Calculated properties

We ran GGA-PBEsol on Cu2CoGaSe4 [Fmm2] (spins 120° spiral) and found that its nearest-neighbor distance averaged over all atoms is 2.340 Å.

We ran mBEEF on HgCo$_5$ [Cmmm] (remark: doubtful: it includes the strain energy of another functional's geometry) and found that its heat of formation is 0.14 eV atom⁻¹.

We ran r²SCAN on ZnSbAs [P3m1] (remark: doubtful) and found that its average Fermi velocity is 9.338 10⁵ m/s.

When PdTiSc$_2$ [P4/mmm] (constrained to the Sc$_2$ZrPd lattice) is calculated with GGA-PBEsol, the theoretical band gap is 0.00 eV.

We ran HSE06+D3(BJ) on Sn$_3$TaSe$_6$Te$_2$ [P-6m2] and found that its theoretical band gap is 0.00 eV.

When In$_2$YbO$_4$ [C2/m] is calculated with HSE (remark: 4f levels left out), the theoretical band gap is 1.91 eV.

We ran DFT-LDA on Zn$_4$FeZr$_5$ [P4/mmm] and found that its V/N is 16.8 Å3/atom.

Measurements on CdS (greenockite, P63mc) find a density of 4.8261 g/cm³ (X-ray). We ran r²SCAN on CdS [R3m] and found that its a-axis length is 4.161 Å, its unit cell dimension c is 30.48 Å, its density is 4.724 g/cm³ and its nearest-neighbor distance averaged over all atoms is 2.545 Å.

When Ru$_8$Nb [I4/mmm] is calculated with GGA-PBEsol, the V/N is 13.8 Å3/atom.

We ran HSE on RbLiWO4 [P63] (on the lattice of RbLiCrO4) and found that its nearest-neighbor distance averaged over all atoms is 1.930 Å and its ⟨d⟩ from the W site to its 4 NNs is 1.765 Å.

When unstrained Ca2Ta2O7 (Fd-3m) is measured, the volume is 12.67 Å³/atom (diffraction). When cubic pyrochlore calcium pyrotantalate (-1% [110] uniaxial strain) is calculated with r²SCAN, the V/N is 12.9 Å3/atom.

We ran HSE on In6WO12 [R-3] (+1.6% biaxial strain in the (10-10) plane) and found that its theoretical band gap is 3.51 eV.